When CoO₅Rb₄Y in Cmcm is calculated with PBE+U, the ΔE_f is -1.8 eV per atom. When PtSi in P63/mmc is calculated with DFT (LDA), the ΔE_f is -0.6 eV per atom. Experiment gives PtSi (Pnma) a formation enthalpy of -0.62 eV/atom (298.15 K). When molybdenum diboride in P6₃/mmc is calculated with DFT-PBEsol (remark: doubtful: it includes the strain energy of another functional's geometry), the ΔE_f is -0.4 eV per atom. Experiment gives MoB2 (hexagonal, P6/mmm) a formation enthalpy of -96.2 kJ/mol (298 K). When Cr₇O₁₂Sb in Cm is calculated with PBE+U, the ΔE_f is -2.1 eV per atom. When ordered CdSe₀.₅Te₀.₅ in R3m is calculated with DFT-PBE, the ΔE_f is -0.5 eV per atom. When ordered Ta₀.₇₅Nb₀.₂₅C in C2/c is calculated with SCAN (remark: doubtful: it includes the strain energy of another functional's geometry), the ΔE_f is -0.6 eV per atom. We ran DFT-PBEsol on Ba₃Nb₄Pb₃S₁₆ in C2/m and found that its ΔE_f is -1.0 eV per atom. We ran DFT-PBEsol on GePd₂ in P6₃/mmc and found that its ΔE_f is -0.4 eV per atom. When ordered SnSe₁.₅Te₀.₅ in P3m1 is calculated with PBE+D3(BJ), the ΔE_f is -0.2 eV per atom. When Lu4InNbO10 in Cc is calculated with DFT-r2SCAN (remark: doubtful: it includes the strain energy of another functional's geometry), the ΔE_f is -3.2 eV per atom. We ran SevenNet-0 (machine-learned potential) on Rb3NbO8 in I-42m and found that its ΔE_f is -1.4 eV per atom. We ran DFT-r2SCAN on CdLiPt₆ in P4/mmm and found that its ΔE_f is -0.3 eV per atom. When AuCoCu in P3m1 is calculated with MACE-MPA-0 (machine-learned potential), the ΔE_f is 0.2 eV per atom. We ran MACE-MPA-0+D3(BJ) (machine-learned potential) on AlAs₃In₂ in Cc and found that its ΔE_f is -0.3 eV per atom. We ran SevenNet-l3i5 (machine-learned potential) on CdMn₂Ni₄Si in R-3m and found that its ΔE_f is -0.2 eV per atom. When ordered Zn₀.₅Mg₀.₅O in P4/nmm is calculated with MACE-MPA-0 (machine-learned potential), the ΔE_f is -2.0 eV per atom. We ran DFT-PBE on AlIn₂P₃ in P3m1 and found that its ΔE_f is -0.4 eV per atom. We ran DFT-PBEsol on AsNSc₂ in P3m1 and found that its ΔE_f is -1.1 eV per atom. When B₃Fe₁₇Sm₂ in R-3m is calculated with DFT-PBE, the ΔE_f is -0.1 eV per atom. We ran DFT (LDA) on bixbyite indium oxide (remark: doubtful: it includes the strain energy of another functional's geometry) and found that its ΔE_f is -1.8 eV per atom. In the lab, it shows a formation enthalpy of -930.9 kJ/mol (298 K). When O₈PbSn₃ in Cmmm is calculated with SevenNet-0 (machine-learned potential), the ΔE_f is -1.5 eV per atom. We ran DFT-PBEsol on AlAuOSe in P4/nmm and found that its ΔE_f is -1.3 eV per atom. We ran DFT-PBEsol on Cu2Sb-type MnAlGe in P4/nmm and found that its ΔE_f is -0.2 eV per atom. When ZrC12 in Fm-3m is calculated with RPBE (remark: doubtful: it includes the strain energy of another functional's geometry), the ΔE_f is 2.1 eV per atom. We ran RPBE on CoRu₃Si₈ in Pmmm (remark: doubtful: it includes the strain energy of another functional's geometry) and found that its ΔE_f is -0.3 eV per atom. When IrNiSi₂ in Pmm2 is calculated with DFT-PBEsol, the ΔE_f is -0.6 eV per atom. We ran WC on ordered SnZnS₁.₅Se₀.₅ in P3m1 (remark: doubtful: it includes the strain energy of another functional's geometry) and found that its ΔE_f is -0.5 eV per atom. We ran DFT-PBE on PbSi4C5 in R3m and found that its ΔE_f is 0.3 eV per atom. We ran DFT-r2SCAN on ferroelectric lithium niobate in R3c and found that its ΔE_f is -2.9 eV per atom. When LiNbO3 (R3c) is measured, the formation enthalpy is -1365.2 kJ/mol, or -2.8299 eV/atom (hexagonal, 298 K). When Ni5Mg4Ga in P4/m is calculated with DFT-PBE, the ΔE_f is -0.2 eV per atom. We ran r2SCAN+rVV10 on 2H-tungsten ditelluride and found that its ΔE_f is -0.1 eV per atom. When WTe2 (Pmn21) is measured, the formation enthalpy is -38 kJ/mol (single crystal, 298.15 K, fluorine combustion calorimetry). We ran MACE-MPA-0 (machine-learned potential) on Hf₄O₁₂SnZn₃ in Im-3 and found that its ΔE_f is -2.7 eV per atom.